Simulation summary

| formula | space group | functional | calculated E_gap [eV] | experiment |
|---|---|---|---|---|
| InAs5O9 | #147 | G0W0 with spin-orbit coupling | 4.72 | - |
| Ir3OsSb3Te2S3 | P21 | DFT-HSE06 | 1.38 | - |
| LiCuTe | #216 | an optimally tuned hybrid with spin-orbit coupling | 2.22 | - |
| CuMnO2 | #63 | r2SCAN+U | 0.91 | - |
| W5Mo2Te14 | Ama2 | r2SCAN+rVV10 | 1.17 | - |
| Sb4SiSe4S4 | #216 | r2SCAN+U | 1.03 | - |
| Na2CoN | #164 | DFT-HSE06 | 2.24 | - |
| Ir4Zn3Ga | #229 | DFT-r2SCAN | 0.00 | - |
| Nb2Co2AlSb | #115 | TASK | 0.57 | - |
| TlNiO3 (thallium nickelate) | #62 | DFT-r2SCAN | 0.00 | - |
| BiGaS3 | #40 | DFT-HSE06 | 2.41 | - |
| CaHfO3 (calcium hafnium oxide) | #148 | DFT-HSE06 | 6.67 | - |
| Hf3N4 | I4/mmm | DFT-r2SCAN | 0.00 | Hf3N4 (cubic (c-Hf3N4), I-43d): band gap = 1.8 eV |
| Sr2MgHfO5 | #46 | DFT-HSE06 | 5.20 | - |
| rhombohedral germanium(II) selenide | #160 | DFT-HSE06 | 0.62 | GeSe (Pnma): band gap = 1.2 eV (optical) |
| CdGa2Se4 (cadmium selenogallate) | #146 | DFT-HSE06 | 2.44 | CdGa2Se4 (defect chalcopyrite, I-4): band gap = 2.43 eV (298 K) |
| Sr3BrCl5 | #12 | r2SCAN+rVV10 | 5.56 | - |
| Li3Ca2PN4 | #164 | DD-RSH-CAM | 3.37 | - |
| Ba12BiV7O30(O2) | Cm | DFT-r2SCAN | 3.17 | - |
| Ba6Hf3O10(O2)2 | C2/c | r2SCAN+rVV10 | 3.69 | - |
| IrOs2O6 | #58 | DFT-r2SCAN | 0.00 | - |
| Zr36Ni11PbN12 | #25 | DFT-r2SCAN | 0.00 | - |
| BaW2O7 | P-3 | r2SCAN+rVV10 | 2.84 | - |
| CaLaScHfO6 | #4 | DFT-HSE06 | 6.10 | - |
| Ga3Al2O6(AsO4) | #12 | r2SCAN+rVV10 | 3.75 | - |
| CsCuHgSnS4 | C2 | r2SCAN+rVV10 | 1.81 | - |
| Be2Sn3Se3S3Cl4 | #10 | DD-r2SCANH with spin-orbit coupling | 2.16 | - |
| InVI3 | #194 | DFT-HSE06 | 2.65 | - |
| CaGaAlTe4 | I-4 | r2SCAN+rVV10 | 2.06 | - |
| LiY8Cu3P4O8 | #39 | DFT-HSE06 | 1.01 | - |
| BeS (beryllium monosulfide) | #160 | HSE06+D3 | 4.66 | BeS (F-43m): band gap = 5.5 eV |
| Tl3AsSe3 (thallium arsenic selenide) | #160 | DFT-HSE06 | 1.30 | band gap = 1.3 eV |